First-principles data

rhombohedral KGeI3 [R3m] was studied in DFT-PBEsol, where its volume equals 39.6 Å³/atom. monoclinic Ge2SiN4 [Cc] (+1.5% biaxial strain in the (100) plane) was studied in PET-MAD-S 1.6 (machine-learned potential), where its volume equals 10.8 Å³/atom. monoclinic SnGe8Si [Cm] (+3% biaxial strain in the (001) plane) was studied in SevenNet-0 (machine-learned potential), where its volume equals 25.1 Å³/atom. monoclinic SnGeSi4N8 [Pm] was studied in GFN1-xTB (tight binding), where its volume equals 11.8 Å³/atom. monoclinic Sn3GeO8 [C2/m] was studied in rigid-ion Morse (force field), where its volume equals 11.3 Å³/atom. Within DFT-PBE, tetragonal Nb4CN2 [I4/mmm] (-0.75% biaxial strain in the (001) plane) is found to have a volume of 12.1 Å³/atom. Within MACE-MPA-0 (machine-learned potential), hexagonal ScTaSbP [P63mc] is found to have a volume of 19.7 Å³/atom. PdCoGe2 [Pmm2] was studied in DFT-PBEsol, where its volume equals 13.8 Å³/atom. W2MoReTe8 [Pm] (at 4 GPa) was studied in PBE+D3(BJ), where its volume equals 22.9 Å³/atom. Within vdW-DF-C09, rhombohedral Ga5P3As2 [R3m] is found to have a volume of 21.7 Å³/atom. Experiment gives VTe2 (C2/m) a volume of 24.47 Å³/atom (diffraction). 1T-VTe2 was studied in r²SCAN+rVV10, where its volume equals 26.0 Å³/atom. cubic Cs2TaVS6 [Fm-3m] was studied in RPBE, where its volume equals 23.8 Å³/atom. Within PET-OMat-S (machine-learned potential), monoclinic ZrTi7N4 [Cm] (+2% biaxial strain in the (001) plane) is found to have a volume of 13.2 Å³/atom. Measurements on Tl (P63/mmc) find a volume of 28.57 Å³/atom (297 K, diffraction). hexagonal Tl [P63/mmc] was studied in DFT-PBE (remark: doubtful: the k-mesh, or the interpolation on it, may be too coarse), where its volume equals 31.5 Å³/atom. orthorhombic HfVNb2N4 [Pmm2] was studied in DFT-r2SCAN, where its volume equals 10.4 Å³/atom. Within vdW-DF-C09, hexagonal LiInO2 [P63/mmc] is found to have a volume of 13.9 Å³/atom.